DFT (LDA) predicts that ScTiGe (P4/nmm) (remark: doubtful: it includes the strain energy of another functional's geometry) has a formation enthalpy of -0.79 eV/atom. WC gives NbTaAl (P63/mmc) (remark: doubtful: it includes the strain energy of another functional's geometry) a formation enthalpy of -0.16 eV/atom. BEEF-vdW gives Fe2CoPt (I4/mmm) a formation enthalpy of -0.10 eV/atom. rSCAN gives Rh6IrPt (P4/mmm) (1/1 SL) (remark: doubtful: it includes the strain energy of another functional's geometry) a formation enthalpy of -0.02 eV/atom. PET-OMat-S (machine-learned potential) predicts that Fe3Co3Pt2 (P21/m) (2 + 2 superlattice) has a formation enthalpy of -0.08 eV/atom. optB88-vdW gives cadmium diarsenide (I4_122) a formation enthalpy of -0.06 eV/atom. When it is measured, the formation enthalpy is -4.2 kcal/mol, or -0.0607 eV/atom (298 K). PET-OMat-S (machine-learned potential) gives AgCu2InBi2 (P-4m2) a formation enthalpy of 0.11 eV/atom. rev-vdW-DF2 gives Ga2Bi2SeS (Cm) (1 + 1 superlattice) a formation enthalpy of -0.35 eV/atom. optB86b-vdW predicts that Pd2AuZn (P4/mmm) (remark: doubtful: it includes the strain energy of another functional's geometry) has a formation enthalpy of -0.33 eV/atom. MACE-MPA-0 (machine-learned potential) gives BeHgSiGeAs4 (I-4) (1 + 1 superlattice) a formation enthalpy of -0.06 eV/atom. DFT-HSE06 gives A15 Nb3Rh a formation enthalpy of -0.39 eV/atom. r²SCAN-L gives Li4CaPbP2H2 (Amm2) (1 + 1 superlattice) (remark: doubtful: it includes the strain energy of another functional's geometry) a formation enthalpy of -0.58 eV/atom. PET-MAD-S 1.6 (machine-learned potential) gives AgAuIn4 (P4/nbm) (1 + 1 superlattice) a formation enthalpy of -0.11 eV/atom. DFT-PBEsol gives BaSrMg2Co2Ga4 (P4/mmm) (1 + 1 superlattice) a formation enthalpy of -0.29 eV/atom. DFT-r2SCAN predicts that TaNbN2 (Pmma) (3/3 SL) has a formation enthalpy of -1.28 eV/atom. WC predicts that SrCaNi2Sn2Ge4 (Amm2) (1 + 1 superlattice) (remark: doubtful: it includes the strain energy of another functional's geometry) has a formation enthalpy of -0.46 eV/atom. DFT-r2SCAN predicts that Pd3In (Pm-3m) has a formation enthalpy of -0.48 eV/atom. In experiments on Pd3In (I4/mmm), the formation enthalpy is -212.6 kJ/mol (powder, 320 K, liquid-tin solution calorimetry). r²SCAN+SOC gives zeta-phase Ta4C3 (remark: doubtful: it includes the strain energy of another functional's geometry) a formation enthalpy of -0.76 eV/atom. DFT (LDA) predicts that CsRbAgCuTe2 (P3m1) (1 + 1 superlattice) (remark: doubtful: it includes the strain energy of another functional's geometry) has a formation enthalpy of -0.53 eV/atom. DFT-r2SCAN predicts that In3GaSe2S2 (Pm) (remark: doubtful: it includes the strain energy of another functional's geometry) has a formation enthalpy of -0.65 eV/atom. DFT-PBEsol predicts that CoPdSi2 (Pmn2_1) (2/2 SL) has a formation enthalpy of -0.62 eV/atom. DFT-r2SCAN gives TiFeIrAl (F-43m) a formation enthalpy of -0.81 eV/atom. PET-OMat-S (machine-learned potential) predicts that V3Mo3RhGa (R3) (1/1 SL) has a formation enthalpy of -0.21 eV/atom. rMS-RPBEl predicts that Sc2AsS (R-3m) (remark: doubtful: it includes the strain energy of another functional's geometry) has a formation enthalpy of -1.64 eV/atom.